Calculated properties

## O7 Tc1 Y3 (C222$_1$)
HSE06 results
calculated band gap: 1.96 eV

## Co1 Ni1 Si4 (P4/mmm), (201)-oriented surface, spin-unpolarized
r2SCAN results
surface energy: 1.71 J/m^2

## Ag1 Te6 Zr3 (P$\bar{3}$1m), (0001)-oriented surface
RPBE results
DFT-RPBE adsorption energy E$_{ads}$ of H: 0.63 eV
ΔE_CO* (RPBE): -0.54 eV
RPBE adsorption energy difference ΔE_H − ΔE_CO: 1.17 eV

## As17 H9 S19 (P1)
DD-RSH-CAM with spin-orbit coupling results
calculated band gap: 3.09 eV

## Al2 As4 Cd1 Ge1 (P$\bar{4}$2m), (101)-oriented surface
r2SCAN results
surface energy: 0.69 J/m^2

## Dy1 Mg1 Na1 Se3 (P2$_1$/c)
r2SCAN results
V/N: 24.0 Å³/atom

## Ba1 N6 Zr4 (P2/c), (100)-oriented surface
r2SCAN results
surface energy: 0.73 J/m^2

## cubic Laves phase CaIr$_2$
r2SCAN results
largest local moment: 0.24 μ_B
volume magnetization μ$_{0M}$: 0.10 T
modulus of the electron spin polarization P(E$_F$): 2 %
E(lowest non-FM order) − E(FM): 5 meV per magnetic atom

## TiAl2Si (I4/mmm), (001) surface
r2SCAN results
surface energy: 1.61 J/m^2

## In32 S32 Sn7 Te1 (P1)
HSEsol results
V/N: 26.4 Å³/atom

## Hf12 N15 P1 (R3)
r2SCANh results
calculated band gap: 1.76 eV

## Cr2 O5 Zn1 (Cmcm)
HSE06 results
total magnetic moment per atom: 0.00 Bohr magnetons per atom

## Ca6 O8 Zr1 (Fm$\bar{3}$m)
r2SCAN results
K$_0$: 108 GPa

## Gd3CuO6 (P-1)
HSE06 results
V/N: 13.4 Å³/atom

## UCoGeH2 (P63/mmc)
PBEsol results
remark: the magnetic order is undecided
largest local moment: 1.09 μ_B
volume magnetization μ$_{0M}$: 0.27 T
modulus of the electron spin polarization P(E$_F$): 84 %
E(lowest non-FM order) − E(FM): 4 meV per magnetic atom

## Ge2 Hf2 Se1 Te1 (P4mm)
r2SCAN+rVV10 results
K$_0$: 69 GPa

## Gd2Zr2O7 (Cc)
r2SCAN results
calculated band gap: 4.48 eV

## C5 Mo6 (P6$_3$/mmc), (10$\bar{1}$1)-oriented surface
r2SCAN results
surface energy: 3.23 J/m^2

## magnesium tin nitride (R$\bar{3}$m)
HSE06 results
calculated E$_g$^dir: 3.42 eV
calculated E$_g$^SOC: 3.15 eV
experiment: MgSnN2 (alloy, Fm-3m): band gap 2.3 eV

## Ag1 Cu1 K1 Nb1 Se4 (Ama2)
derived from HSE06, and from the study of doping limits (r2SCAN+rVV10, against HSE06's band edges) results
doping-limit window width: 1.10 eV

## O1 Pb1 Ti2 (P6$_3$/mmc)
r2SCAN results
D$_{calc}$: 8.65 g cm⁻³
energy relative to competing phases: 209 meV atom⁻¹
cohesive energy E$_c$: 5.04 eV atom⁻¹
total DOS at the Fermi energy: 0.52 per eV per atom

## Co35BO36 (Pm)
r2SCAN+U results
V/N: 11.7 Å³/atom

## O9 Sr5 Ti2 (I4/mmm)
r2SCAN+U results
V/N: 14.2 Å³/atom

## Au3 S4 Ta1 (P$\bar{4}$3m)
r2SCAN results
G-modulus: 18 GPa
Young modulus: 47 GPa

## cobalt monotelluride (P6$_3$/mmc), (10$\bar{1}$1)-oriented surface, slab: large
r2SCAN results
r²SCAN adsorption energy of H: 0.11 eV
r²SCAN adsorption energy of S: 0.54 eV
difference in adsorption energies (H minus S) at the r²SCAN level: -0.43 eV

## K1 Mn1 O12 Te1 Tl3 V2 (P1)
r2SCAN results
total magnetic moment per atom: 0.00 Bohr magnetons per atom

## Ga4As2O9 (Pbam)
HSE06 results
calculated band gap: 4.93 eV

## B6 Co20 Mn3 (Fm$\bar{3}$m), (100)-oriented surface
r2SCAN results
surface energy: 2.62 J/m^2

## zirconium tin carbide MAX phase
r2SCAN results
enthalpy of formation: -0.88 eV atom⁻¹

## Cu1 Gd1 Hg7 S8 Se8 Zn7 (Cm)
HSE06 results
calculated band gap: 0.91 eV

## O1 Sn2 (Ibam), (211)-oriented surface
r2SCAN results
remark: perhaps lowered by a distortion
surface energy: 0.23 J/m^2

## Al1 Li1 Mg1 Pt1 (F$\bar{4}$3m)
RPA on RPBE's orbitals, for r2SCAN's lowest face results
surface energy γ (RPA): 1.12 J/m^2